Computed values

HSEsol predicts that the thallium indium chloride Tl₃InCl₆ (space group R-3, #148) has a magnetic moment of 0.00 μB/atom.
DFT-r2SCAN gives the lithium tantalum cobalt hydride LiTaCo₂H₆ (space group P4/mmm, #123) a magnetic moment of 0.00 μB/atom.
r2SCAN+U gives the potassium manganese aluminum oxide KMnAlO₄ (space group P2/m, #10) a magnetic moment of 0.00 μB/atom.
r2SCAN+rVV10 gives NaOH·4H₂O (space group Pm, #6) a magnetic moment of 0.00 μB/atom.
DFT-r2SCAN gives intermetallic Gd₂OsIr₃ (space group R-3m, #166) a magnetic moment of 2.21 μB/atom.
DFT-PBE gives the manganese nickel arsenide MnNiAs (space group P-62m, #189) a magnetic moment of 0.00 μB/atom.
DFT-PBE predicts that the chromium osmium hydride Cr₃OsH₂ (space group P-6m2, #187) has a magnetic moment of 0.00 μB/atom.
DFT-r2SCAN predicts that the sodium nickel oxide Na₃NiO₃ (space group C2/m, #12) has a magnetic moment of 0.00 μB/atom.
DFT-r2SCAN predicts that dicobalt boride (space group Fddd, #70) has a magnetic moment of 0.92 μB/atom. As measured, Co2B (I4/mcm) has a saturation moment per atom of 0.507 μB (printed per 3d atom).
DFT-r2SCAN predicts that intermetallic Nb₂NiOs₅ (space group Amm2, #38) has a magnetic moment of 0.00 μB/atom.
r2SCAN+rVV10 gives IrTe₆I₃ (space group R-3c, #167) a magnetic moment of 0.00 μB/atom.
DFT-PBE predicts that K2NaOsO6 (space group Fm-3m) has a magnetic moment of 0.10 μB/atom.
DFT-r2SCAN gives the magnesium indium gallium telluride MgInGaTe₄ (space group I-4, #82) a magnetic moment of 0.00 μB/atom.
DFT-r2SCAN gives Sr₂P₂S₆ (space group P2₁/c, #14) a magnetic moment of 0.00 μB/atom.
DFT-r2SCAN predicts that HB₃O₄ (space group I2₁2₁2₁, #24) has a magnetic moment of 0.00 μB/atom.
DFT-r2SCAN gives alpha-MnAs (space group P63/mmc) a magnetic moment of 1.83 μB/atom. Experiment gives MnAs (P63/mmc) a saturation moment per atom of 1.7 μB (hexagonal NiAs-type, single crystal, 0 K, magnetization).
DFT-r2SCAN gives Li₂Ni₃Te₂O₁₂ (space group R-3, #148) a magnetic moment of 0.00 μB/atom.
HSEsol predicts that the sodium indium telluride NaInTe₂ (space group I-4m2, #119) has a magnetic moment of 0.00 μB/atom.
DFT-r2SCAN predicts that intermetallic Gd₂Ni₇ (space group R-3m, #166) has a magnetic moment of 1.39 μB/atom. When Gd2Ni7 (phase not stated) is measured, the saturation moment per atom is 1.406 μB (probably not fully saturated).
DFT-r2SCAN predicts that La₅Ge₃As (space group P6₃/mcm, #193) has a magnetic moment of 0.00 μB/atom.
DFT-HSE06 gives the potassium tantalum selenide KTaSe₃ (space group C222₁, #20) a magnetic moment of 0.00 μB/atom.
DFT-PBE gives intermetallic CsRbAu₂ (space group R-3m, #166) a magnetic moment of 0.00 μB/atom.
r2SCAN+rVV10 gives Eu3O4Br (space group Cmcm) a magnetic moment of 2.25 μB/atom.
DFT-PBE predicts that NdSmLu2O6 (space group P21/m) (remark: 4f moments left out) has a magnetic moment of 0.00 μB/atom.